First-principles data

Task: estimate the r2SCAN result for monoclinic Sc2CuGe (P2_1/m, monoclinic).
Answer: bulk modulus B_0 94 GPa

Task: estimate the r²SCAN+D4 result for hexagonal W3MoS8 (P-6m2, hexagonal).
Answer: magnetization M 0.0 Bohr magnetons per atom

Task: estimate the r2SCAN result for Sr2Ru2O7 (Fd-3m).
Answer: bulk modulus B_0 162 GPa

Q: What does r²SCAN+rVV10 give for a (001)-oriented surface of orthorhombic tin monoxide (SnO) (Cmce, orthorhombic)?
A: The depth of the conduction band minimum below the vacuum level in semilocal DFT is 3.56 eV and the semilocal ionization energy is 5.15 eV.
When SnO (P4/nmm) is measured, the electron affinity is 3.8 eV (printed film about 4 nm thick, UPS) and the ionisation energy is 4.65 eV (film, p-type, measured in air, photoelectron spectroscopy in air).

Task: estimate the r²SCAN+rVV10 result for MgZnSe2 (P-4m2).
Answer: modulus of elasticity in shear 22 GPa and Young modulus 58 GPa

Task: estimate the RPBE result for tetragonal ScTi2Co3(110) (P4/mmm, tetragonal).
Answer: adsorption energy of atomic oxygen at the GGA-RPBE level -2.22 eV, adsorption energy of atomic carbon at the GGA-RPBE level 0.73 eV and RPBE adsorption energy difference E_ads(C) − E_ads(O) 2.953 eV

Task: estimate the an optimally tuned hybrid (PBE-based, with a spin-orbit correction) result for Hg3BeS4 (I-42m).
Answer: calculated E_g,dir − E_g,fund (OT hybrid functional) 0.00 eV

Q: What does r²SCANh give for hexagonal sodium antimonide?
A: The atomic volume is 29 Å³ per atom.
Experimentally, it has a volume of 29.48 Å³/atom (diffraction).

Q: What does r²SCAN+rVV10 give for orthorhombic Y2MoTe3O12(100) (Pnma, orthorhombic)?
A: The E_vac − E_VBM is 7.0 eV.

Task: estimate the r²SCAN+rVV10 result for orthorhombic Pr5CoSb2 (Pnma, orthorhombic) (remark: 4f moments left out).
Answer: maximum on-site magnetic moment 1.30 Bohr magnetons, saturation magnetisation μ_0M_s 0.00 T, magnitude of the spin polarisation of the Fermi-level density of states 0.00 % and energy advantage of parallel spin alignment over the best alternative arrangement -25 meV per magnetic atom

Task: estimate the r²SCAN+rVV10 result for CsY3Cu2Te6 (C2/m).
Answer: calculated band gap 0.5 eV

Q: What does r2SCAN give for La2Sn3 (P-1)?
A: The ρ is 6.95 g/cc, the energy relative to the most stable decomposition products is -12 meV per atom, the E_coh is 4.34 eV atom⁻¹ and the total density of states (TDOS) at E_F is 0.43 per eV per atom.

Task: estimate the r²SCAN+rVV10 result for trigonal SrBi2O6(2-1-12) (P-31m, trigonal).
Answer: specific surface energy 1.0 J/m²

Q: What does r2SCAN give for tetragonal Tb2OsAl4Si2 (I4/mmm, tetragonal)?
A: The modulus of elasticity in shear is 63 GPa and the Young modulus is 156 GPa.

Task: estimate the RPBE result for monoclinic Pd7Se2 (P2_1/c, monoclinic).
Answer: adsorption energy of atomic hydrogen at the GGA-RPBE level -0.44 eV

Task: estimate the r²SCAN+rVV10 result for orthorhombic NaTe (Pbcn, orthorhombic).
Answer: formation energy from the elements -0.8 eV atom⁻¹
Experiment gives NaTe (phase not stated) a formation enthalpy of -173.3 kJ/mol, or -0.8981 eV/atom.

Q: What does DD-r²SCANH give for tetragonal SrSmAlO4 (I4mm, tetragonal) (remark: 4f levels left out)?
A: The DD-r2SCANH minimum direct gap minus fundamental gap is 0.29 eV.

Task: estimate the an estimate of Ce³⁺'s light (PBEsol ΔSCF and a learned potential's force constants, scaled to measurement) result for rhombohedral BaGa2I6 (R3, rhombohedral).
Answer: estimated Ce³⁺ 5d–4f photoluminescence (PL) energy 2.90 eV

Task: estimate the r²SCAN+rVV10 result for tetragonal Dy3Hg4Cd (P4/mmm, tetragonal).
Answer: formation energy from the elements -0.5 eV atom⁻¹

Task: estimate the r²SCAN+rVV10 result for hexagonal calcium telluride (CaTe) (P6_3/mmc, hexagonal).
Answer: modulus of elasticity in shear 26 GPa and Young modulus 65 GPa

Task: estimate the r2SCAN result for monoclinic Ti48PS24 (P2/m, monoclinic) (NM calculation).
Answer: formation energy from the elements -1.2 eV atom⁻¹

Task: estimate the the study of doping limits (r²SCAN+rVV10, against HSE06's band edges) result for beta-CsBiS2.
Answer: n-type doping limit below the conduction band minimum 0.49 eV

Task: estimate the r2SCAN result for Ru2Ir5 (R-3m).
Answer: calculated band gap 0.0 eV

Task: estimate the r2SCAN result for tetragonal Ba2BiF2(103) (I4/mmm, tetragonal).
Answer: E_ad (intact H2, r2SCAN) -0.08 eV

Task: estimate the r²SCAN+rVV10 result for wallisite (TlPbCuAs2S5).
Answer: formation energy from the elements -0.4 eV atom⁻¹

Task: estimate the HSE06 result for tetragonal Sn2GeSi (I-42d, tetragonal).
Answer: magnetization M 0.0 Bohr magnetons per atom

Task: estimate the HSE06 result for orthorhombic CuHg2InS4 (Pmn2_1, orthorhombic).
Answer: calculated smallest direct gap 0.72 eV and calculated electronic band gap E_g with SOC included 0.72 eV

Task: estimate the HSE06 result for monoclinic Li3CrV2O6 (C2/m, monoclinic).
Answer: calculated band gap 2.7 eV

Task: estimate the r2SCAN result for the (100) surface of Pr2NdSi2 (P4/mbm).
Answer: WF 2.8 eV

Task: estimate the r²SCAN+rVV10 result for wurtzite magnesium selenide (P6_3mc, hexagonal).
Answer: atomic volume 26 Å³ per atom

Q: What does r2SCAN give for VGe2 (P6222)?
A: The bulk modulus B_0 is 145 GPa.

Q: What does r2SCAN give for triclinic Ag16Cu8IrO4(PO4)7 (P1, triclinic)?
A: The modulus of elasticity in shear is 19 GPa and the Young modulus is 51 GPa.